First-principles data

| Compound | Symmetry | System | Theory | Remark | Result | experiment |
|---|---|---|---|---|---|---|
| Ta2O5 | Cmmm | +2.4% uniaxial strain along [010] | HSE06@PBE | - | calculated minimum direct band gap 4.661 eV | unstrained Ta2O5 (Amm2): band gap = 4.0 eV (powder, diffuse reflectance) |
| GeSi5C5Sn | P3m1 | - | SevenNet-l3i5 (machine-learned potential) | - | softest optical mode frequency at q = 0 (negative if unstable) 66.92 cm⁻¹ | - |
| YAuOSe | R3m | - | MACE-MPA-0 (machine-learned potential) | - | average volume per atom 19.9 Å³/atom | - |
| Pb5Ge2Si5 | P3m1 | at 2 GPa | LDA | - | volumetric change -3.504 % | - |
| In4BP5 | Cm | +1% equibiaxial strain in (001) | r²SCAN | - | largest In–ligand distance in the first coordination shell 2.600 Å; out-of-plane strain normal to (001) -0.760 % | - |
| LiRu6P4 | P-6m2 | - | SevenNet-0 (machine-learned potential) | doubtful: it relaxed to a cell whose proportions differ from the given one's by over 8% | C11 272.8 GPa; C12 193.6 GPa; C13 184.1 GPa; C33 257.3 GPa; C44 -6.92 GPa | - |
| Tl3AsSe2S | Cm | at 2 GPa | PBEsol | - | lattice constant a 7.104 Å; b 9.413 Å; lattice constant c 5.959 Å; D_calc 8.214 g cm⁻³; mean NN distance 2.632 Å; shortest Se nearest-neighbour distance 2.420 Å | - |
| InAlO3 | R3c | -2% equibiaxial strain in (0001) | PBE | - | strain energy Es 12.43 meV atom⁻¹; average in-plane stress (tensile positive) -9.393 GPa | - |
| WMoRu6 | P-6m2 | +1% biaxial strain in the (0001) plane | PET-OMat-S (machine-learned potential) | - | strain energy Es 4.731 meV atom⁻¹; average in-plane stress (tensile positive) 5.211 GPa | - |
| Hf4ZrC2N3 | Imm2 | (001)-plane biaxial strain: +3%, cell clamped out of plane | PET-OMat-S (machine-learned potential) | - | strain energy Es 37.41 meV atom⁻¹; average in-plane stress (tensile positive) 15.64 GPa | - |
| Ag2Cu3NiSn2 | R3m | at 4.5 GPa | PBE | - | average volume per atom 15.5 Å³/atom | - |
| ScVI6 | P-31m | - | LDA | doubtful: it includes the strain energy of another functional's geometry | ΔHf -1.21 eV/atom | - |
| L12 LiAl3 | - | +6.75% [001]/[110] shear strain | PBE | without LO-TO splitting | highest phonon wavenumber at q = 0 (without LO–TO splitting) 404 cm⁻¹ | - |
| ZnPbSTe | R3m | - | LDA | doubtful: it relaxed to a cell whose proportions differ from the given one's by over 8% | bulk modulus K 66 GPa | - |
| SnSeTe | P3m1 | - | optB88-vdW | - | average volume per atom 29.6 Å³/atom | - |
| HfTi3Si4 | Pmm2 | - | PW91 | - | density of electronic states g(E) within roughly 0.2 eV on either side of the Fermi level 0.515 states/eV per atom | - |
| Lu2GaBiO6 | P-6m2 | - | MACE-MPA-0+D3(BJ) (machine-learned potential) | - | softest optical mode frequency at q = 0 (negative if unstable) -177.1 cm⁻¹ | - |
| SnPbSi2O8 | Imm2 | at 5 GPa | revPBE | - | directional harmonic mean hole mass ⟨1/mh*⟩⁻¹ 1.468 m_0 | - |
| antifluorite K2Se | Fm-3m | - | GW (G0W0 from PBE) | - | calculated minimum direct band gap 4.133 eV | - |
| AlGaF6 | R-3 | +2.25% equibiaxial strain in (0001) | PBE+D3 | - | strain energy Es 1.983 meV atom⁻¹; average in-plane stress (tensile positive) 1.214 GPa | - |
| TiSiO4 | C2 | - | RPBE | doubtful | directional harmonic mean hole mass ⟨1/mh*⟩⁻¹ 1.722 m_0 | - |
| H2Cd2SiO5 | Imm2 | - | revTPSS | - | electron effective mass 0.40 m_0 | - |
| Na2O | P6_3/mmc | - | PBE | - | average volume per atom 13.7 Å³/atom | Na2O (Fm-3m): volume = 14.25 Å³/atom (diffraction) |
| TaW3 | Fm-3m | - | TPSS | doubtful: it includes the strain energy of another functional's geometry | ΔHf -0.06 eV/atom | - |